First-principles data

orthorhombic Ba₂TiSnO₆ (Pmm2, orthorhombic), +0.5% uniaxial strain along [001]
functional: PBE
unit-cell edge length a: 4.097 Å
unit cell dimension b: 8.144 Å
lattice parameter c: 4.200 Å
calculated density: 6.366 g cm⁻³
average nearest-neighbor distance: 2.153 Å
shortest O–neighbor distance in the first coordination shell: 1.822 Å

tetragonal Zr₂GeSiO₈ (I4̄, tetragonal), -3% uniaxial strain along [100]
functional: HSE06@PBE
computed min. direct gap: 6.518 eV

Sn2TeS (P4/mmm)
functional: PET-OMAD-S (machine-learned potential)
volume: 27.7 Å³/atom

rhombohedral CdZnSn₂O₆ (R3, rhombohedral), -0.5% biaxial strain in the (0001) plane
functional: PBE
computed bandgap energy: 1.36 eV

orthorhombic VFe₆Co₅ (Cmmm, orthorhombic)
functional: revPBE
remark: doubtful
mean density of states in a window of roughly ±0.4 eV centred on E_F: 0.766 states/eV per atom
spin polarisation near the Fermi level: -42.90 %
maximum site-projected spin moment: 2.828 Bohr magnetons

orthorhombic TiGeSi₂O₈ (Immm, orthorhombic)
functional: WC
computed bandgap energy: 1.59 eV

InScN2 (P3m1)
functional: GLLB-SC
remark: doubtful
hole effective mass m_h* harmonically averaged over directions: 0.683 m_0

cubic Dy₃Fe₆Si₂ (Im3̄m, cubic)
functional: PBE
volume: 15.5 Å³/atom

rock-salt CsF (Fm-3m), +3% biaxial strain in the (001) plane
functional: PBE
volume: 29.8 Å³/atom
expt.: unstrained CsF (Fm-3m): volume = 27.11 Å³/atom (diffraction)

Mn2Ni4HgGe (R-3m)
functional: r2SCAN
mean density of states in a window of roughly ±0.2 eV centred on E_F: 0.700 states/eV per atom
spin polarisation near the Fermi level: -44.58 %
maximum site-projected spin moment: 3.791 Bohr magnetons

MgCu4S5 (R3m)
functional: MACE-MPA-0 (machine-learned potential)
lowest optical phonon frequency at Γ (imaginary shown as negative): 32.33 1/cm

Fe₂AlO₄ spinel (Fd3̄m, cubic), +2.4% shear strain between [001] and [110]
functional: PBEsol
mean density of states in a window of roughly ±0.4 eV centred on E_F: 0.431 states/eV per atom
maximum site-projected spin moment: 3.800 Bohr magnetons
elastic strain energy: 1.388 meV atom⁻¹
stress in shear: 1.793 GPa

rhombohedral Li₂NbBiO₆ (R3, rhombohedral)
functional: SevenNet-0 (machine-learned potential)
isotropic shear modulus μ (Hill approximation): 23.31 GPa
E_Hill: 62.34 GPa
elastic tensor component C11: 143.8 GPa
elastic tensor component C12: 72.62 GPa
elastic tensor component C13: 21.64 GPa
elastic tensor component C33: 90.57 GPa

Zr2GeSn (P3m1)
functional: r2SCAN
computed bandgap energy: 0.00 eV

NaMg14V (P-6m2), +1.6% biaxial strain in the (0001) plane, other dimensions held
functional: PBEsol
mean density of states in a window of roughly ±0.4 eV centred on E_F: 0.533 states/eV per atom
spin polarisation near the Fermi level: 12.03 %
maximum site-projected spin moment: 2.578 Bohr magnetons
elastic strain energy: 3.194 meV atom⁻¹
average in-plane stress (tensile positive): 1.397 GPa

rhombohedral Ti₄C₃ (R3̄m, rhombohedral)
functional: RPBE
remark: doubtful: it includes the strain energy of another functional's geometry
ΔE_f: -0.55 eV per atom